Task: estimate the hybrid DFT (HSE06) result for RuSbS (P21/c).
Answer: theoretical VBM–CBM gap 1.55 eV

Task: estimate the DFT (r2SCAN) result for MnSc2O4 (Fd-3m).
Answer: theoretical VBM–CBM gap 2.75 eV

Q: What does HSEsol give for ZnSc2S4 (Fd-3m)?
A: The theoretical VBM–CBM gap is 1.43 eV.
Experimentally, it has a band gap of 2.1 eV (powder, 300 K, optical).

Q: What does optB86b-vdW give for In₂Sr (P6₃/mmc, no. 194)?
A: The theoretical VBM–CBM gap is 0.00 eV.

Q: What does DD-r2SCANH with spin-orbit coupling give for Ga₂MgSiN₄ (I4̄2m, no. 121)?
A: The theoretical VBM–CBM gap is 4.92 eV.

Task: estimate the r2SCAN+rVV10 result for pyrite-type CdSe₂.
Answer: theoretical VBM–CBM gap 1.01 eV

Task: estimate the hybrid DFT (HSE06) result for Zn₂SrP₂ (P3̄m1, no. 164).
Answer: theoretical VBM–CBM gap 1.51 eV
In the lab, it shows an optical gap of 1.7 eV (an indirect gap, at an unstated temperature, from a diffuse-reflectance Tauc plot, on a powder).

Q: What does hybrid DFT (HSE06) give for Ca₂BN (C2/m, no. 12)?
A: The theoretical VBM–CBM gap is 0.00 eV.

Task: estimate the hybrid DFT (HSE06) result for AlAg₂BSe₄ (I4̄, no. 82).
Answer: theoretical VBM–CBM gap 2.43 eV

Task: estimate the evGW0 result for TiMgN₂ (R3̄m, no. 166).
Answer: theoretical VBM–CBM gap 1.48 eV

Task: estimate the hybrid DFT (HSE06) result for AgSmSe₂ (P4̄2₁m, no. 113) (remark: 4f levels left out).
Answer: theoretical VBM–CBM gap 1.81 eV

Q: What does B3LYP give for chalcopyrite AgAlS2 (I-42d)?
A: The theoretical VBM–CBM gap is 3.36 eV.
Experimentally, it has a band gap of 3.19 eV (the energy of the direct band-edge exciton, at 300 K, by thermoreflectance spectroscopy, on a single crystal).

Task: estimate the PBE0 result for Al₆Ca₂O₁₁ (Pnnm, no. 58).
Answer: theoretical VBM–CBM gap 6.76 eV

Q: What does DFT (r2SCAN) give for NaPtGaO4 (Imma)?
A: The theoretical VBM–CBM gap is 2.14 eV.

Q: What does hybrid DFT (HSE06) give for GeO (P2₁2₁2₁, no. 19)?
A: The theoretical VBM–CBM gap is 1.47 eV.

Q: What does hybrid DFT (HSE06) give for Mo₂ZnO₇ (P2₁, no. 4)?
A: The theoretical VBM–CBM gap is 4.86 eV.

Task: estimate the r2SCAN+rVV10 result for AlTb₃S₆ (Cmc2₁, no. 36) (remark: 4f levels left out).
Answer: theoretical VBM–CBM gap 2.52 eV

Q: What does hybrid DFT (HSE06) give for SnCd₂SiAs₄ (I4̄, no. 82)?
A: The theoretical VBM–CBM gap is 0.84 eV.

Task: estimate the hybrid DFT (HSE06) result for HfOSe (P2₁3, no. 198).
Answer: theoretical VBM–CBM gap 3.40 eV

Task: estimate the DFT (r2SCAN) result for Zr4CoAl (P4/mcc) (no spin).
Answer: theoretical VBM–CBM gap 0.00 eV

Q: What does r2SCAN+rVV10 give for PaSb2 (P4/nmm)?
A: The theoretical VBM–CBM gap is 0.00 eV.

Q: What does DD-RSH-CAM with spin-orbit coupling give for Sc₄Sr₃O₉ (R3, no. 146)?
A: The theoretical VBM–CBM gap is 6.29 eV.

Task: estimate the DD-RSH-CAM with spin-orbit coupling result for Mg₆N₃I₂Br (P3̄m1, no. 164).
Answer: theoretical VBM–CBM gap 1.29 eV

Task: estimate the DD-RSH-CAM with spin-orbit coupling result for Sr₄OF₆ (P4₂/nmc, no. 137).
Answer: theoretical VBM–CBM gap 8.27 eV